Calculated properties

DFT (PBEsol) predicts that CoCuAl2 (P4/mmm) (at 2.5 GPa) has a V/N of 11.9 Å³ per atom.
DFT (PBEsol) gives HgPbSTe (#156) a V/N of 32.7 Å³ per atom.
DFT (r2SCAN) gives Ta2Nb2CN3 (Cm) (-1.5% uniaxial strain along [100]) a V/N of 10.8 Å³ per atom.
PW91 gives Cd2TeSe (#115) a V/N of 32.9 Å³ per atom.
DFT (PBE) predicts that Co2PdSi6 (#139) has a V/N of 13.9 Å³ per atom.
DFT (PBEsol) predicts that GeMoCSn (P3m1) has a V/N of 18.0 Å³ per atom.
DFT (LDA) predicts that MnFePt6 (#123) has a V/N of 14.1 Å³ per atom.
DFT (PBEsol) gives Cu2CdSiSe4 (#82) (+1.2% (001) biaxial strain) a V/N of 22.3 Å³ per atom.
DFT (PBE) gives hexagonal CdTe a V/N of 36.3 Å³ per atom. When CdTe (F-43m) is measured, the volume is 34.01 Å³/atom (diffraction).
PET-OMat-S (machine-learned potential) gives Ti6VC2N5 (#160) (+0.5% (0001) biaxial strain) a V/N of 9.7 Å³ per atom.
DFT (PBEsol) gives TaVC2 (#186) a V/N of 12.0 Å³ per atom.
DFT (PBE) predicts that SnSi4C5 (#156) (uniaxial [0001] strain of -2%) has a V/N of 11.5 Å³ per atom.